First-principles data

Within SCAN+rVV10, Sn2Co (space group Fm-3m, cubic) is found to have a volume of 19.0 Å³/atom. Measurements on Sn2Co (I4/mcm) find a volume of 18.42 Å³/atom (diffraction).
Within evGW0@r2SCAN, AgScO2 (space group P63/mmc, hexagonal) (under 16 GPa pressure) is found to have a computed band gap of 3.96 eV. When AgScO2 (R-3m) at ambient pressure is measured, the optical gap is 3.8 eV (powder, diffuse reflectance).
SnCdAsSb (space group Cc, monoclinic) was studied in DFT (PBEsol) (remark: without LO-TO splitting), where its top optical phonon equals 214 cm-1.
Within HSE06@PBE, InF3 (space group R-3c, rhombohedral) is found to have a computed band gap of 6.36 eV. Experimentally, it has a band gap of 8.2 eV.
nitratine (NaNO3) (space group R-3c) was studied in DFT (PBEsol), where its volume equals 12.5 Å³/atom. Experiment gives it a volume of 12.48 Å³/atom (293 K, diffraction).
Within DFT (PBEsol), RuIn3 (space group P42/mnm) (remark: without LO-TO splitting) is found to have a top optical phonon of 249 cm-1.
Within PET-MAD-S 1.6 (machine-learned potential), ZnSc2Mg2 (space group I4/mmm, tetragonal) (remark: doubtful: it relaxed to a cell whose proportions differ from the given one's by over 8%) is found to have a volume of 21.3 Å³/atom.
Within optPBE-vdW, TeSe2 (space group C2/m) (+2% uniaxial strain along [001]) is found to have an energy relative to the unstrained cell of 1.422 meV/atom and a uniaxial stress, positive in tension of 0.808 GPa.
Within HSE06 hybrid DFT, Rh2Mg (space group Fd-3m, cubic) is found to have an energy of formation of -0.32 eV/atom.
Within r2SCAN meta-GGA, Al5P3Sb2 (space group I-4m2, tetragonal) is found to have a transverse speed of sound in a polycrystal of 3.588 km/s and an elastic Debye temperature of 412.9 K.
Within HSE06 hybrid DFT, L12 Mn3Ge (space group Pm-3m, cubic) (ε_biax = +2% in the (001) plane) is found to have a computed band gap of 0.00 eV. Experiment gives unstrained Mn3Ge (phase not stated) a band gap of 0 eV (a metal, no gap).
Within r2SCAN meta-GGA, InScOSe2 (space group P4/nmm, tetragonal) is found to have a volume of 20.7 Å³/atom.